tetragonal Pt2GeSi (space group P4mm, No. 99); MACE-MPA-0 (machine-learned potential); average volume per atom: 15 Å³/atom
pyrite-type MgTe2, I at the Te position (I_Te), 1 out of 16; GGA-PBE; M_tot per cell: 0.991 Bohr magnetons; maximum atom-resolved spin moment: 0.336 Bohr magnetons
tetragonal MnCo3 (space group P4/mmm, No. 123); PET-OMat-S (machine-learned potential); average volume per atom: 11 Å³/atom
tetragonal HfZrO4 (space group P-4m2, No. 115), neutral Hf monovacancy (V_Hf), periodic cell with 24 atoms; GGA-PBE; average outward displacement of the defect's nearest neighbors: 0.112 Å; maximum host-atom displacement Δr_max: 0.204 Å
cubic RuCoNiAl (space group F-43m, No. 216); GGA-PBEsol; total magnetic moment per atom: 0.5 Bohr magnetons per atom
W2Mo, (001) surface slab, ~14 Å thick, outermost W replaced by Ru; LDA; electronic DOS in a window of about ±0.2 eV centered on the Fermi energy: 0.761 states/eV per atom
cubic AlSb (space group F-43m, No. 216); MACE-MPA-0 (machine-learned potential); average volume per atom: 30 Å³/atom; vs observed: volume 28.86 Å³/atom (diffraction)
Sn2Ge2S3Te (space group Pm); LDA; harmonic average of the effective mass of holes over crystal directions: 0.344 m₀
rhombohedral AlNbN2 (11-20) surface (space group R-3m, No. 166), slab thickness = 4.3 Å; r²SCAN; avg. NN distance r_NN: 2.026 Å; film thickness measured between the outermost atomic centers: 2.867 Å; minimum nearest-neighbour distance: 1.950 Å
Cs4ZnCl6 (space group Im-3m), S substituting for Cl, 1 in 18; GGA-PBEsol; cell length a: 9.616 Å; mean separation between the doped site and its nearest neighbour (NN): 2.292 Å; per-atom volume change ΔV/V_0: 0.334 %
rutile WO2 (100) surface (space group P42/mnm, No. 136), slab thickness = 5.0 Å; PET-OMAD-S (machine-learned potential); specific surface energy: 1.8 J m⁻²
monoclinic BiSbTe3 (space group Cm, No. 8); PBE+D3(BJ) (remark: doubtful); electronic DOS in a window of about ±0.2 eV centered on the Fermi energy: 0.047 states/eV per atom
orthorhombic B3P2N (space group Cmc21, No. 36); GGA-PBEsol; bulk modulus B: 214 GPa
rocksalt YSb (001) surface (space group Fm-3m, No. 225), slab thickness = 18.6 Å; revPBE; electronic DOS in a window of about ±0.2 eV centered on the Fermi energy: 0.116 states/eV per atom
BiTaSe4, two-dimensional crystal; r²SCAN; work function Φ: 5.7 eV
Co2Cu (space group P-3m1); GGA-PBEsol; cell length a: 2.462 Å; c: 24.42 Å
4H-SiC (space group P63mc, No. 186), neutral C monovacancy (V_C) (site 2 of 2), periodic cell with 72 atoms; r2SCAN+rVV10; M_tot per cell: 2 Bohr magnetons; maximum atom-resolved spin moment: 0.099 Bohr magnetons
NaYbS2 (space group R-3m), (11-20) surface, 5.9 Å film; GGA-PBE (remark: 4f levels left out); calculated lowest direct bandgap: 1.831 eV
tetragonal BaMnAu2 (110) surface (space group P4/mmm, No. 123), slab thickness = 9.7 Å; rVV10 (remark: doubtful: it includes the strain energy of another functional's geometry); specific surface energy: 0.4 J m⁻²
trigonal CrPCl (space group P3m1, No. 156), two-dimensional crystal, 4-layer slab; rev-vdW-DF2; maximum atom-resolved spin moment: 2.357 Bohr magnetons
Hf2Zr3C2N3 (space group Immm), (010) surface, 4.6 Å film; GGA-PBE (remark: doubtful: it includes the strain energy of another functional's geometry); specific surface energy: 1.7 J m⁻²
cubic HfZrW4 (space group F-43m, No. 216), neutral Zr on the Hf site (Zr_Hf), periodic cell with 24 atoms; optB88-vdW; electronic DOS in a window of about ±0.4 eV centered on the Fermi energy: 0.502 states/eV per atom
tetragonal CsTlClI (110) surface (space group P4mm, No. 99), slab thickness = 10.2 Å; HSE06@PBE; calculated lowest direct bandgap: 3.414 eV
rh-In2O3; GGA-PBE; calculated lowest direct bandgap: 1.051 eV; vs observed: In2O3 (cubic, Ia-3): band gap 2.8 eV (direct)
monoclinic Ag2CuAl (010) surface (space group Cm, No. 8), slab thickness = 8.9 Å; LDA (remark: doubtful: it includes the strain energy of another functional's geometry); specific surface energy: 1.7 J m⁻²
ScGeBiTe4 (space group R3m), sheet, 2 layers; rev-vdW-DF2 (remark: doubtful); work function Φ: 3.7 eV
Al2NP (space group P3m1), (11-20) surface, 3.5 Å film; HSE; IP: 6.4 eV
TaNbAsP (space group Imm2), (100) surface, 8.4 Å film; PET-MAD-S 1.6 (machine-learned potential); specific surface energy: 2.5 J m⁻²
monoclinic PdNiGeSi (001) surface (space group P21/m, No. 11), slab thickness = 12.0 Å; GGA-PBEsol; work function Φ: 4.6 eV
wurtzite BP (10-10) surface, slab thickness = 16.5 Å; GGA-PBEsol; avg. NN distance r_NN: 1.925 Å; film thickness measured between the outermost atomic centers: 14.70 Å; minimum nearest-neighbour distance: 1.825 Å
rhombohedral Al2AsSb (11-20) surface (space group R3m, No. 160), slab thickness = 4.2 Å; GGA-PBEsol; IP: 5.4 eV
beta-CdH2O2; r2SCAN+rVV10; calculated energy band gap: 2.2 eV; vs observed: CdH2O2 (P-3m1): band gap 4.45 eV (nanostructure, 40 nm, optical absorption)